First-principles data

In experiments on Ga4PAs3 (alloy, F-43m), the band gap is 1.72 eV (film, photoluminescence).
Q: What does PBEsol give for Ga4PAs3 (space group P3m1)?
A: The calculated largest energy gap near the Fermi level is 0.517 eV and the calculated gap between the highest occupied and lowest unoccupied levels is 0.517 eV.

Experimentally, MoLa2O6 (I41/acd) has an optical gap of 3.65 eV (at an unstated temperature, by reflection spectroscopy, on a powder).
Q: What does PBEsol give for Ni incorporated on the Mo sublattice in MoLa2O6 (space group I41/acd) (1-in-4 replacement)?
A: The calculated largest energy gap near the Fermi level is 1.853 eV and the calculated gap between the highest occupied and lowest unoccupied levels is 0.312 eV.

Task: estimate the optB88-vdW result for Rb2CN2 (space group C2/m).
Answer: calculated largest energy gap near the Fermi level 3.003 eV and calculated gap between the highest occupied and lowest unoccupied levels 3.003 eV

Q: What does HSE06 give for Mg incorporated on the Na sublattice in HfAg3NaS4 (space group P-43m) (1-in-4 replacement)?
A: The calculated largest energy gap near the Fermi level is 2.197 eV and the calculated gap between the highest occupied and lowest unoccupied levels is 0.000 eV.